First-principles data

Calculations on AuCu3-type YIn3 (space group Pm-3m) with GGA-PBE yield an electronic density of states near the Fermi level (within about 0.2 eV) of 0.444 states/eV per atom and a mean magnitude of the group velocity on the Fermi surface of 7.120 10⁵ m/s.
Calculations on ordered HfS₀.₅Se₁.₅ (space group No. 8) with rev-vdW-DF2 (remark: doubtful) yield a CBM effective mass of 0.45 mₑ.
With PET-MAD-S 1.6+D3(BJ) (machine-learned potential), we obtain for In2GaAlSb4 (space group Pmm2) a mean atomic volume of 31.5 Å3/atom.
With r²SCAN+D4, we obtain for CsCl-type LiAg (space group Pm-3m) a mean atomic volume of 15.3 Å3/atom. When it is measured, the volume is 15.90 Å³/atom (diffraction).
Calculations on CrSi2 (space group Fm-3m) with MACE-MPA-0 (machine-learned potential) (remark: without LO-TO splitting) yield an ω_max(Γ) of 322 1/cm. Experiment gives CrSi2 (P6422) a highest zone-centre phonon of 456 cm⁻¹ (single crystal, 295 K, circularly polarised Raman).
With r²SCAN, we obtain for Y2AlN3 (space group Immm) a hole conductivity effective mass (directional harmonic mean) of 0.442 mₑ, a G_VRH of 96.76 GPa, a Young's modulus (Voigt–Reuss–Hill average) of 246.2 GPa, a Voigt-Reuss-Hill Poisson ratio ν_VRH of 0.272 and a polycrystalline P-wave velocity of 7.595 km s⁻¹.
With AM05, we obtain for MnFe3 (space group P2/m) a total magnetic moment per atom of 1.77 Bohr magnetons per atom.
With GGA-PBEsol, we obtain for a two-dimensional crystal of MoSeTe₃W a cell length a of 3.430 angstrom, a unit cell dimension b of 5.939 angstrom, a mean NN distance of 2.613 angstrom and a thickness between the outermost atoms of 3.681 angstrom.
With GGA-PBEsol, we obtain for K₂MoO₄ (space group No. 227) a ρ of 3.262 g cm⁻³, a mean NN distance of 2.042 angstrom, a cell length a of 9.899 angstrom and a mean distance d_avg of the 6 nearest atoms from the K site of 2.702 angstrom. Experimentally, K2MoO4 (monoclinic, C2/m) has a density of 3.105 g/cm³ (X-ray powder diffraction).
With PET-OMAD-S (machine-learned potential), we obtain for NaSb₂Te₄Tl (space group No. 12) a mean atomic volume of 31.7 Å3/atom.
With GGA-PBE, we obtain for CeB6 (space group Pm-3m) (+0.5% uniaxial strain along [111]) a lowest Γ-point phonon frequency excluding acoustic modes (imaginary reported as negative) of 167.4 1/cm.
With GGA-PBEsol, we obtain for TaZn₂ (space group No. 227) a ρ of 12.02 g cm⁻³, a mean NN distance of 2.621 angstrom, a cell length a of 7.010 angstrom and a mean distance d_avg of the 16 nearest atoms from the Ta site of 2.939 angstrom.